r²SCAN predicts that Al4Cu in R-3m (in the AgAl4 lattice) has a phonon-limited in-plane resistivity ρab at 300 K of 6.571 μΩ cm, a ρc (phonon-limited, 300 K) of 7.956 μΩ cm, a λep of 0.517 and a conduction-electron mean free path at 300 K of 12.55 nm.

PBEsol predicts that gold (+1.5% uniaxial strain parallel to [001]) (remark: doubtful: the k-mesh, or the interpolation on it, may be too coarse) has a phonon-limited in-plane resistivity ρab at 300 K of 2.402 μΩ cm, a ρc (phonon-limited, 300 K) of 2.431 μΩ cm, a λep of 0.169 and a conduction-electron mean free path at 300 K of 36.12 nm. When unstrained Au (Fm-3m) is measured, the resistivity is 2.4 μΩ cm (bulk value) and the electron–phonon coupling constant is 0.13 (femtosecond pump-probe reflectivity). When unstrained Au (fcc, Fm-3m) is measured, the resistivity is 2.2 μΩ cm (300 K).

PBEsol predicts that Sc2S in P4/nmm has a phonon-limited in-plane resistivity ρab at 300 K of 55.36 μΩ cm, a ρc (phonon-limited, 300 K) of 91.31 μΩ cm, a λep of 0.470 and a conduction-electron mean free path at 300 K of 3.493 nm.

r²SCAN gives Sn2GaZnBa in I-4m2 a phonon-limited in-plane resistivity ρab at 300 K of 21.34 μΩ cm, a ρc (phonon-limited, 300 K) of 135.9 μΩ cm, a λep of 0.396 and a conduction-electron mean free path at 300 K of 10.25 nm.

r²SCAN gives NbZrCSi in P-3m1 a phonon-limited in-plane resistivity ρab at 300 K of 31.99 μΩ cm, a ρc (phonon-limited, 300 K) of 40.17 μΩ cm, a λep of 0.470 and a conduction-electron mean free path at 300 K of 5.310 nm.

r²SCAN predicts that TaNbSi2P2 in P4mm has a phonon-limited in-plane resistivity ρab at 300 K of 45.55 μΩ cm, a ρc (phonon-limited, 300 K) of 58.79 μΩ cm, a λep of 0.306 and a conduction-electron mean free path at 300 K of 7.785 nm.

r²SCAN predicts that Al5CoRu4 in P4/mmm has a phonon-limited in-plane resistivity ρab at 300 K of 7.966 μΩ cm, a ρc (phonon-limited, 300 K) of 14.27 μΩ cm, a λep of 0.341 and a conduction-electron mean free path at 300 K of 9.152 nm.

r²SCAN gives InV4C2As in P-6m2 a phonon-limited in-plane resistivity ρab at 300 K of 35.91 μΩ cm, a ρc (phonon-limited, 300 K) of 96.23 μΩ cm, a λep of 0.604 and a conduction-electron mean free path at 300 K of 3.647 nm.

r²SCAN predicts that Ta2VB2 in P4/mbm (in the VMo2B2 lattice) has a phonon-limited in-plane resistivity ρab at 300 K of 8.122 μΩ cm, a ρc (phonon-limited, 300 K) of 5.473 μΩ cm, a λep of 0.151 and a conduction-electron mean free path at 300 K of 21.07 nm.

PBEsol predicts that ZrWN in P31m (on the lattice of TiWN) has a phonon-limited in-plane resistivity ρab at 300 K of 24.18 μΩ cm, a ρc (phonon-limited, 300 K) of 16.71 μΩ cm, a λep of 0.305 and a conduction-electron mean free path at 300 K of 7.903 nm.

r²SCAN gives PdLaCa in I4mm a phonon-limited in-plane resistivity ρab at 300 K of 43.51 μΩ cm, a ρc (phonon-limited, 300 K) of 63.88 μΩ cm, a λep of 0.514 and a conduction-electron mean free path at 300 K of 3.776 nm.

r²SCAN gives Sc2Rh4ZnGa in P4/mmm a phonon-limited in-plane resistivity ρab at 300 K of 9.519 μΩ cm, a ρc (phonon-limited, 300 K) of 9.333 μΩ cm, a λep of 0.159 and a conduction-electron mean free path at 300 K of 17.31 nm.

r²SCAN predicts that SnV3C2 in P6_3/mmc (in the V3AlC2 lattice) has a phonon-limited in-plane resistivity ρab at 300 K of 27.40 μΩ cm, a ρc (phonon-limited, 300 K) of 66.71 μΩ cm, a λep of 0.663 and a conduction-electron mean free path at 300 K of 3.236 nm.

r²SCAN predicts that CuZnAl4 in I41/amd has a phonon-limited in-plane resistivity ρab at 300 K of 7.213 μΩ cm, a ρc (phonon-limited, 300 K) of 6.776 μΩ cm, a λep of 0.301 and a conduction-electron mean free path at 300 K of 20.15 nm.

r²SCAN predicts that C15 ZrCo2 in Fd-3m (+1.6% uniaxial strain along [001]) has a phonon-limited in-plane resistivity ρab at 300 K of 48.13 μΩ cm, a ρc (phonon-limited, 300 K) of 46.61 μΩ cm, a λep of 0.574 and a conduction-electron mean free path at 300 K of 1.976 nm.

r²SCAN predicts that InTi2NbB in P4/mmm (in the HfTi2InB lattice) has a phonon-limited in-plane resistivity ρab at 300 K of 106.3 μΩ cm, a ρc (phonon-limited, 300 K) of 57.18 μΩ cm, a λep of 0.517 and a conduction-electron mean free path at 300 K of 2.155 nm.

r²SCAN predicts that Mo5W3 in P4/mmm (on the lattice of Ta5W3) has a phonon-limited in-plane resistivity ρab at 300 K of 8.514 μΩ cm, a ρc (phonon-limited, 300 K) of 9.561 μΩ cm, a λep of 0.380 and a conduction-electron mean free path at 300 K of 11.55 nm.

PBEsol predicts that CuCdPt2 in P4mm (remark: doubtful) has a phonon-limited in-plane resistivity ρab at 300 K of 5.564 μΩ cm, a ρc (phonon-limited, 300 K) of 8.220 μΩ cm and a conduction-electron mean free path at 300 K of 14.50 nm.

r²SCAN predicts that TiZrBSe in P-6m2 has a phonon-limited in-plane resistivity ρab at 300 K of 24.36 μΩ cm, a ρc (phonon-limited, 300 K) of 134.7 μΩ cm, a λep of 0.383 and a conduction-electron mean free path at 300 K of 4.688 nm.

PBEsol predicts that Ti4InSnC2 in P-6m2 (on the lattice of Ti4InAlC2) has a phonon-limited in-plane resistivity ρab at 300 K of 12.94 μΩ cm, a ρc (phonon-limited, 300 K) of 36.16 μΩ cm, a λep of 0.188 and a conduction-electron mean free path at 300 K of 11.56 nm.

r²SCAN gives rutile osmium dioxide a phonon-limited in-plane resistivity ρab at 300 K of 17.58 μΩ cm, a ρc (phonon-limited, 300 K) of 23.22 μΩ cm, a λep of 0.315 and a conduction-electron mean free path at 300 K of 10.56 nm. Measurements on it find a resistivity of 16 μΩ cm (single crystal, 295 K) and a resistivity of 60 μΩ cm (single crystal, 300 K, approximate value).

r²SCAN predicts that HfLaAs2 in R-3m has a phonon-limited in-plane resistivity ρab at 300 K of 21.76 μΩ cm, a ρc (phonon-limited, 300 K) of 23.14 μΩ cm, a λep of 0.321 and a conduction-electron mean free path at 300 K of 7.918 nm.

r²SCAN gives Co2ZrBSi in I4mm a phonon-limited in-plane resistivity ρab at 300 K of 26.79 μΩ cm, a ρc (phonon-limited, 300 K) of 10.99 μΩ cm, a λep of 0.304 and a conduction-electron mean free path at 300 K of 7.606 nm.

r²SCAN predicts that NiAs-type AlAs in P63/mmc has a phonon-limited in-plane resistivity ρab at 300 K of 45.89 μΩ cm, a ρc (phonon-limited, 300 K) of 29.18 μΩ cm, a λep of 0.387 and a conduction-electron mean free path at 300 K of 9.836 nm.

PBEsol gives NiRu2 in I4/mmm (in the Ru2Pt lattice) a phonon-limited in-plane resistivity ρab at 300 K of 11.54 μΩ cm, a ρc (phonon-limited, 300 K) of 18.38 μΩ cm, a λep of 0.455 and a conduction-electron mean free path at 300 K of 4.638 nm.

r²SCAN predicts that SnWTiHf in P4mm has a phonon-limited in-plane resistivity ρab at 300 K of 38.02 μΩ cm, a ρc (phonon-limited, 300 K) of 31.47 μΩ cm, a λep of 0.429 and a conduction-electron mean free path at 300 K of 6.208 nm.

r²SCAN predicts that CuCa2Sr in P4mm has a phonon-limited in-plane resistivity ρab at 300 K of 22.78 μΩ cm, a ρc (phonon-limited, 300 K) of 18.50 μΩ cm, a λep of 0.243 and a conduction-electron mean free path at 300 K of 10.79 nm.

r²SCAN predicts that VZrN in P3m1 has a phonon-limited in-plane resistivity ρab at 300 K of 48.51 μΩ cm, a ρc (phonon-limited, 300 K) of 33.96 μΩ cm, a λep of 0.277 and a conduction-electron mean free path at 300 K of 5.987 nm.

r²SCAN gives SnHf2As3 in P-4m2 (in the Hf2GeAs3 lattice) a phonon-limited in-plane resistivity ρab at 300 K of 17.77 μΩ cm, a ρc (phonon-limited, 300 K) of 112.9 μΩ cm, a λep of 0.475 and a conduction-electron mean free path at 300 K of 9.732 nm.

r²SCAN gives RhTa2 in I4/mcm (in the Ta2Co lattice) a phonon-limited in-plane resistivity ρab at 300 K of 40.91 μΩ cm, a ρc (phonon-limited, 300 K) of 36.36 μΩ cm, a λep of 0.428 and a conduction-electron mean free path at 300 K of 4.266 nm.

PBEsol gives PtAu3 in P4/mmm a phonon-limited in-plane resistivity ρab at 300 K of 4.004 μΩ cm, a ρc (phonon-limited, 300 K) of 3.766 μΩ cm, a λep of 0.236 and a conduction-electron mean free path at 300 K of 26.43 nm.

PBEsol predicts that NbW2Sb in P4_2/mmc (in the Ta2NbSb lattice) has a phonon-limited in-plane resistivity ρab at 300 K of 27.94 μΩ cm, a ρc (phonon-limited, 300 K) of 28.77 μΩ cm, a λep of 0.657 and a conduction-electron mean free path at 300 K of 3.884 nm.